Computed values

| compound | symmetry | case | method | V/N [Å³ per atom] | experiment |
|---|---|---|---|---|---|
| AgNiGaAl | P4mm | - | r2SCAN meta-GGA | 14 | - |
| ordered Ba2Si0.5Ge0.5S2Se2 | Pm | +0.75% [010] uniaxial strain | r2SCAN meta-GGA | 30 | - |
| AlTlBiAsTe4 | P2/m | - | r2SCAN meta-GGA | 31 | - |
| LaAgCdSb2 | P3m1 | at 4 GPa | r2SCAN meta-GGA | 27 | - |
| Ag3PO4 | P-3m1 | -0.5% uniaxial strain along [11-20] | PET-OMAD-S (machine-learned potential) | 14 | unstrained Ag3PO4 (P-43n): volume = 13.68 Å³/atom (diffraction) |
| TiSi2C3 | I-4m2 | +1.5% uniaxial strain along [001] | DFT-LDA | 11 | - |
| rubidium tellurite | P321 | - | r2SCAN+SOC | 23 | Rb2TeO3 (C2/m): volume = 22.73 Å³/atom (diffraction) |
| hexagonal boron nitride | - | +1% [11-20] uniaxial strain | rev-vdW-DF2 | 9 | unstrained BN (P63/mmc): volume = 9.04 Å³/atom (diffraction) |